Simulation summary

MoZrO<sub>5</sub> in #6, +1% biaxial strain in the (010) plane | PBE | volume: 14.3 Å³ per atom
LiInO in #12, at 2 GPa | rev-vdW-DF2 | volume: 16.4 Å³ per atom
Ca3Ag3SbPAs in P-6, -1% biaxial strain in the (0001) plane | SevenNet-0 (machine-learned potential) | volume: 22.2 Å³ per atom
body-centered cubic molybdenum, at 1.5 GPa | PBEsol | volume: 15.2 Å³ per atom [measured: Mo (Im-3m) at ambient pressure: volume 15.58 Å³/atom (diffraction)]